Computed values

1. r-boron nitride, isolated sheet, 3L: vdW-DF2 (remark: doubtful) CBM depth below vacuum 1.5 eV; vs experiment: BN (cubic, F-43m): electron affinity -0.3 eV
2. NbTaC2 (space group P4/mmm, No. 123), (1 1 0) surface, thickness t = 11.1 Å: DFT-PBEsol density of states within about 0.2 eV of the Fermi energy 0.352 states/eV per atom
3. Zn4ZrSb2As2 (space group P4/mmm, No. 123), Bi substitutional on Zr (Bi_Zr), site fraction 1/4: DFT-PBEsol substitutional energy 2.6 eV
4. face-centered cubic gold, (1 1 1) surface, thickness t = 9.4 Å: DFT (r2SCAN) density of states within about 0.2 eV of the Fermi energy 0.284 states/eV per atom
5. TaNbO5 (space group Cm), (010) surface, 5.8 Å film: DFT-PBEsol average nearest-neighbor distance ⟨dNN⟩ 1.870 Å, separation of the film's two opposite outermost atomic planes 5.175 Å, shortest nearest-neighbor distance 1.803 Å
6. RhNiAl2 (space group P4/mmm, No. 123), neutral Ni-on-Rh antisite defect (Ni_Rh), supercell size: 32 atoms: DFT (r2SCAN) density of states within about 0.4 eV of the Fermi energy 0.419 states/eV per atom
7. CsKAgInBr6 (space group F-43m, No. 216): DFT-PBEsol volume per atom 32 A^3/atom
8. NaCl-type potassium hydride, (0 0 1) surface, thickness t = 16.8 Å: DFT-PBEsol (remark: doubtful) shortest nearest-neighbor distance 2.777 Å
9. Mn2CoAu (space group P4/mmm, No. 123): DFT-PBEsol (remark: not the ground state) longitudinal wave velocity of the polycrystalline aggregate 4.691 km/s, polycrystalline transverse sound velocity 2.344 km/s, Debye temperature from elastic constants 328.8 K
10. yttrium monochloride, S substitutional on Cl (S_Cl) in a sheet, 12.5% S doping: DFT (LDA) (remark: doubtful) work function φ 4.5 eV
11. zinc-blende ZnTe, (1 1 0) surface, thickness t = 4.4 Å: PBE+D3 (remark: doubtful: it includes the strain energy of another functional's geometry) E_surf 0.4 J/m^2; vs experiment: surface energy 0.56 J/m² ((110) face, fracture energy, fracture experiments)
12. Ti2S3Se (space group P3m1, No. 156), neutral vacancy on the S sublattice (V_S) (site 1 of 3), 24-atom host supercell, chemical potentials taken from the elemental phases: PET-OMat-S (machine-learned potential) (remark: doubtful: it includes the strain energy of another functional's geometry) ΔEf 2.2 eV
13. Pt3S2Se4 (space group Cm, No. 8), (0 1 0) surface, thickness t = 7.4 Å: DFT (LDA) average nearest-neighbor distance ⟨dNN⟩ 2.359 Å, separation of the film's two opposite outermost atomic planes 6.087 Å, shortest nearest-neighbor distance 2.225 Å
14. SrPd2As2 (space group I4/mmm, No. 139), (1 0 0) surface, thickness t = 6.7 Å: DFT-PBE E_surf 0.8 J/m^2
15. Li18Si3Ge5 (space group P3m1, No. 156): PET-OMat-S (machine-learned potential) ΔEf -0.3 eV/atom
16. Sn2GeN4 (space group P21/m, No. 11): DFT-PBEsol longitudinal wave velocity of the polycrystalline aggregate 5.772 km/s, polycrystalline transverse sound velocity 2.677 km/s, Debye temperature from elastic constants 362.7 K
17. AuAlAsBr (space group Cc, No. 9), (0 1 0) surface, thickness t = 22.8 Å: DFT-PBEsol E_surf 0.3 J/m^2
18. carbon, substitutional Si dopant (Si_C) in a sheet, 5.56% Si doping: LAK (remark: doubtful) CBM depth below vacuum 4.0 eV
19. LiAgTaNbO6 (space group R3, No. 146): DFT-PBEsol average high-frequency dielectric constant 6.183, polarization-averaged long-wavelength refractive index 2.487, optical birefringence (extraordinary minus ordinary) -0.044
20. zinc-blende ZnSe, Ga substitutional on Zn (Ga_Zn), site fraction 1/16: DFT (LDA) (remark: doubtful) total magnetization of the cell 0.920 μB
21. HfSSe (space group P2/m, No. 10), isolated sheet, 3L: DFT (LDA) electron effective mass 0.33 m0
22. Ag2Cu3Al5 (space group C2/m, No. 12), (0 1 0) surface, thickness t = 8.3 Å: revPBE+D3(BJ) density of states within about 0.2 eV of the Fermi energy 0.385 states/eV per atom
23. Mg5S4Se (space group R3m, No. 160), (11-20) surface, thickness t = 8.1 Å: DFT (r2SCAN) CBM depth below vacuum 2.9 eV
24. wurtzite cadmium(II) telluride (space group P63mc, No. 186): DFT (r2SCAN) lattice parameter a 4.632 Å, unit cell dimension c 7.597 Å, ρ_calc 5.647 g/cc, average nearest-neighbor distance ⟨dNN⟩ 2.840 Å, shortest nearest-neighbor distance 2.840 Å; vs experiment: a = 4.57, c = 7.47 Å, density 5.9 g/cm³ (wurtzite, 300 K)
25. WMoSi4 (space group C2/m, No. 12), (1 0 0) surface, thickness t = 7.9 Å: DFT-PBE E_surf 2.3 J/m^2
26. CsRbPtCl6 (space group F-43m, No. 216), (1 1 0) surface, thickness t = 14.7 Å: HSE06@PBE ionization energy 7.9 eV
27. WMo2S6 (space group Cm, No. 8), isolated sheet, layer number N = 1: PBE+D3(BJ) average nearest-neighbor distance ⟨dNN⟩ 2.404 Å, thickness excluding van der Waals radii 3.140 Å, lattice parameter a 5.466 Å
28. GeC3 (space group Imm2, No. 44), (1 0 0) surface, thickness t = 5.7 Å: DFT-PBE density of states within about 0.2 eV of the Fermi energy 0.184 states/eV per atom
29. indium(II) sulfide (space group P63/mmc, No. 194), isolated sheet, layer number N = 1: DFT-PBE ionization energy 6.2 eV
30. Cu2ZnSnSe2S2 (space group P1): DFT-PBEsol average distance d_avg from Se to the 4 nearest atoms 2.460 Å
31. HgTiN2 (space group P3m1, No. 156), (11-20) surface, thickness t = 3.4 Å: DFT (LDA) CBM depth below vacuum 3.2 eV
32. Hf8N5 (space group P-4m2, No. 115), neutral vacancy on the N sublattice (V_N) (site 1 of 4), nitrogen-rich, 26 atoms/cell: DFT (r2SCAN) ΔEf 4.2 eV